Calculated properties

Crystal & Space group & Case & Method & Remark & Result & expt. \\
\hline
trichromium silicide & Pm$\bar{3}$n & -3% biaxial strain in the (111) plane, other dimensions held & DFT (r2SCAN) & doubtful & energy difference ΔE with respect to the unstrained lattice 43.65 meV atom⁻¹ & - \\
BaPb$_4$SnS$_6$ & C2/m & - & ωB97X & - & calculated VBM–CBM gap 5.3 eV & - \\
YbNi$_2$Si$_2$ & I4/mmm & - & MACE-MPA-0 (machine-learned potential) & without LO-TO splitting & ω$_{max}$(Γ) 341 cm-1 & - \\
ordered Sr$_{0.5}$Ca$_{0.5}$PtGa & P$\bar{3}$m1 & - & DFT (r2SCAN) & - & c-axis resistivity scaling figure of merit (ρ$_{0λ}$) 30.92 10⁻¹⁶ Ω m² & - \\
SrMg$_2$As$_2$ & I4/mmm & - & DFT-PBEsol & doubtful: the gap is so narrow that the bands may be inverted & hole conductivity effective mass (directional harmonic mean) 0.383 m0 & - \\
NaLi2YP2 & P-3m1 & - & DFT-PBEsol & - & atomic volume 17 Å^3/atom & - \\
rhombohedral boron monosulfide & - & - & r²SCAN+rVV10 & - & calculated lowest direct band-gap energy E$_{dir}$ 3.394 eV & - \\
GdScO3 & Pnma & - & DFT-PBEsol & - & atomic volume 12 Å^3/atom & volume 12.47 Å³/atom (diffraction) \\
MgZr$_3$N & Pmmm & - & DFT (r2SCAN) & - & maximum first-shell N–neighbour separation r$_{max}$ 2.251 Å & - \\
ordered AuIn$_{0.5}$Ga$_{0.5}$O$_2$ & Pmma & - & PET-OMat-S (machine-learned potential) & - & atomic volume 14 Å^3/atom & - \\
La$_2$ZnGe & Fm$\bar{3}$m & - & HISS+SOC & - & D(E) averaged from about 0.2 eV below to about 0.2 eV above E$_F$ 0.481 states/eV per atom; mean carrier speed at the Fermi energy 5.259 10⁵ m/s & - \\
TaAgGa$_2$ & P4/mmm & - & DFT-PBEsol & - & E$_{form}$ -0.1 eV atom⁻¹ & - \\
RuCu$_3$ & Pmmm & - & optB86b-vdW & - & D(E) averaged from about 0.2 eV below to about 0.2 eV above E$_F$ 0.734 states/eV per atom; mean carrier speed at the Fermi energy 3.970 10⁵ m/s & - \\
ordered Mg$_{0.5}$Zn$_{0.5}$S$_{0.75}$Se$_{0.25}$ & P3m1 & +2% uniaxial strain along [11-20], other dimensions held & DFT-PBEsol & - & ε(0) 8 & - \\
LiCuIn$_2$Te$_4$ & I$\bar{4}$2m & - & TM & - & E$_{form}$ -0.4 eV atom⁻¹ & - \\
YBr2Cl & P1 & - & PET-OMat-S+D3(BJ) (machine-learned potential) & without LO-TO splitting & ω$_{max}$(Γ) 259 cm-1 & - \\